DFT results

## Sr2ZrRuO6 (I4/m), -4.5% biaxial strain in the (001) plane
MACE-MPA-0 (machine-learned potential) results
atomic volume: 12.7 Å³ per atom

## α-BeCl2, +2.4% biaxial strain in the (001) plane
DFT (LDA) results
atomic volume: 21.1 Å³ per atom
expt.: unstrained BeCl2 (Ibam): volume = 22.58 Å³/atom (diffraction)

## Cd4SSe2Te (P3m1), -1% biaxial strain in the (0001) plane
PET-OMAD-S (machine-learned potential) results
remark: without LO-TO splitting
maximum zone-center phonon frequency (no LO-TO splitting): 269 cm^-1

## GaPO4 (I-4)
DFT (PBE) results
remark: doubtful
hole effective mass mh* harmonically averaged over directions: 5.066 mₑ

## Fe2PdNi (P4/mmm)
EAM (force field) results
remark: doubtful: it relaxed to a cell whose proportions differ from the given one's by over 8%
lowest zone-centre optic mode frequency (negative when imaginary): 60.47 cm^-1

## ScNbS4 (P-6m2)
PBE+D3(BJ) results
calculated density: 3.823 g cm⁻³
average nearest-neighbour interatomic distance: 2.495 Å
lattice constant a: 3.516 Å
lattice parameter c: 10.79 Å
average of the 6 shortest interatomic distances from the Sc site: 2.484 Å

## WMoS2Se2 (P-6m2), +1% biaxial strain in the (0001) plane
PBE+D3(BJ) results
lattice strain perpendicular to the (0001) planes: -0.350 %

## SrNi4Ge2 (I4/mcm)
DFT (PBE) results
magnetic moment per atom: 0.00 μ_B/atom

## Ca2ZnN2 (I4/mmm), +1.6% biaxial strain in the (001) plane
DFT (PBEsol) results
atomic volume: 16.1 Å³ per atom
expt.: unstrained Ca2ZnN2 (I4/mmm): volume = 16.26 Å³/atom (diffraction)

## cotunnite-type SrH2, -3.6% biaxial strain in the (001) plane
RPBE results
computed bandgap: 3.22 eV

## Hf2ZrNbO8 (Pmm2), -1.2% biaxial strain in the (010) plane
DFT (LDA) results
remark: doubtful
DOS near EF (about ±0.4 eV): 0.246 states/eV per atom

## Hf3Si3N8 (Imm2), at 16 GPa
DFT (LDA) results
atomic volume: 10.2 Å³ per atom

## MgCdZnO3 (P3m1)
MACE-MPA-0 (machine-learned potential) results
Hill shear modulus: 32.48 GPa
E_Hill: 87.83 GPa
elastic modulus C11: 150.8 GPa
elastic modulus C12: 69.61 GPa
elastic modulus C13: 66.42 GPa
elastic modulus C33: 188.3 GPa

## WO3 (Pm-3m)
PET-OMat-S (machine-learned potential) results
remark: doubtful
ΔE (vs. P21/c phase): -0.27 meV/atom

## TaNbO4 (P2_1/c)
MACE-MPA-0 (machine-learned potential) results
remark: without LO-TO splitting
maximum zone-center phonon frequency (no LO-TO splitting): 592 cm^-1

## Pb2P2O7 (P2_1/c)
GLLB-SC results
remark: doubtful
hole effective mass mh* harmonically averaged over directions: 1.044 mₑ

## InAlSb2 (P-4m2), +1.5% biaxial strain in the (001) plane, other dimensions held
DFT (PBEsol) results
average nearest-neighbour interatomic distance: 2.741 Å
d_min(Al–first shell): 2.712 Å
d_max from Al to its first coordination shell: 2.712 Å

## Sr2ScTaO6 (C2/c), +0.5% biaxial strain in the (001) plane
MACE-MPA-0 (machine-learned potential) results
remark: without LO-TO splitting
maximum zone-center phonon frequency (no LO-TO splitting): 784 cm^-1

## Cd3ZnS4 (P-43m)
PBEsol0 results
computed Eg (direct): 2.868 eV

## Hf3P2Se2S (Amm2), at 3 GPa
DFT (PBE) results
DOS near EF (about ±0.2 eV): 0.165 states/eV per atom

## MgLaLuO4 (I4mm)
DFT (PBEsol) results
atomic volume: 12.4 Å³ per atom

## KSrFe4As4 (C2/m)
SevenNet-0 (machine-learned potential) results
remark: without LO-TO splitting
maximum zone-center phonon frequency (no LO-TO splitting): 272 cm^-1

## AuGaTe2 (P-6m2)
PBE+D3 results
remark: doubtful: it includes the strain energy of another functional's geometry
formation energy per atom: 0.05 eV atom⁻¹

## AlInO3 (R3c), -0.8% biaxial strain in the (0001) plane
AM05 results
hole effective mass mh* harmonically averaged over directions: 2.437 mₑ